Na$_2$ZrMoO$_6$ (R3)
functional: revTPSS
remark: doubtful
electron effective mass: 0.98 m_e

(11$\bar{2}$0) SnSi$_2$Ge$_3$ surface (P3m1), 4.1 Å layer with hydrogen surface passivation
functional: DFT (r2SCAN)
ionization potential: 5.1 eV

BaFe$_2$Se$_3$ (Pnma)
functional: DFT (r2SCAN)
remark: not the ground state
magnetic moment: 1.1 μB/atom

BAs, nanosheet
functional: DFT (PBEsol)
electron affinity: 4.3 eV

(11$\bar{2}$0) MnFePt surface (P3m1), 3.9 Å thick film
functional: DFT (PBEsol)
remark: doubtful
density of states within about 0.2 eV of the Fermi level: 1.638 states/eV per atom

InBiSbAsSeTe$_5$ (Pm)
functional: PBE+D3(BJ)
volume: 30 Å³/atom

MnP-type PdGe (Pnma), Al-for-Ge substitution, 1/16 substitution
functional: DFT (PBEsol)
lattice constant a: 5.750 Å
lattice constant b: 3.521 Å
lattice constant c: 6.236 Å
mean distance from the doped site to its 8 nearest neighbours: 2.644 Å
change in volume per atom: -0.286 %

(11$\bar{2}$0) MnTe surface (P6$_3$/mmc), 4.0 Å thick film
functional: DFT (LDA)
work function: 4.4 eV
experiment: MnTe (P63mc): work function 4.2 eV (film, UPS)

RhAuPb4 (I422)
functional: DFT (LDA)
density of states within about 0.2 eV of the Fermi level: 0.489 states/eV per atom

ordered PtGe$_{0.5}$Si$_{0.5}$ (Pmn2$_1$)
functional: DFT (PBE)
formation energy: -0.6 eV/atom

(100) Ca$_2$CuO$_2$Cl$_2$ surface (I4/mmm), 7.7 Å thick film
functional: DFT (PBEsol)
surface energy: 0.8 J/m2

(11$\bar{2}$0) ordered Mg$_{0.25}$Zn$_{0.75}$O surface (P3m1), 6.5 Å thick film
functional: DFT (PBEsol)
ionization potential: 5.9 eV

TiGeSi2N4O2 (P1)
functional: DFT (PBE)
volume: 14 Å³/atom

In2GaAs2Sb (P3m1), neutral As-on-Ga antisite, 24-atom cell
functional: DFT (r2SCAN)
remark: doubtful
density of states within about 0.4 eV of the Fermi level: 0.085 states/eV per atom

(11$\bar{2}$0) ordered InP$_{0.5}$Sb$_{0.5}$ surface (P3m1), 17.8 Å thick film
functional: DFT (r2SCAN)
remark: doubtful: it includes the strain energy of another functional's geometry
surface energy: 0.4 J/m2

Sc$_5$InN$_6$ (C2/m)
functional: PET-MAD-S 1.6 (machine-learned potential)
volume: 12 Å³/atom

ordered Cd$_{0.25}$Mg$_{0.75}$Se$_{0.25}$Te$_{0.5}$S$_{0.25}$ (Pmm2)
functional: DFT (PBEsol)
bulk modulus: 44 GPa

(11$\bar{2}$0) ordered Sn$_{0.25}$Si$_{0.75}$ surface (P3m1), 4.0 Å layer with hydrogen surface passivation
functional: DFT (LDA)
electron affinity: 2.9 eV

B$_2$CTe (R3m)
functional: PET-OMat-S (machine-learned potential)
remark: doubtful: it includes the strain energy of another functional's geometry
formation energy: 0.7 eV/atom

1T-HfSe$_2$ (P$\bar{3}$m1)
functional: r²SCAN+D3(BJ)
formation energy: -1.6 eV/atom

anatase HfO2 (I41/amd), neutral O vacancy, 30-atom cell, Hf-rich
functional: DFT (r2SCAN)
formation energy: 1.3 eV

SbGaSe$_2$Te (R3m), nanosheet, 3-layer slab
functional: optB88-vdW
density of states at the Fermi level: 0.145 states/eV per atom

Hf3ZrSe5S3, sheet
functional: DFT (r2SCAN)
electron affinity: 5.1 eV

(110) HfPtBi surface (I4mm), 12.1 Å thick film
functional: DFT (r2SCAN)
work function: 4.0 eV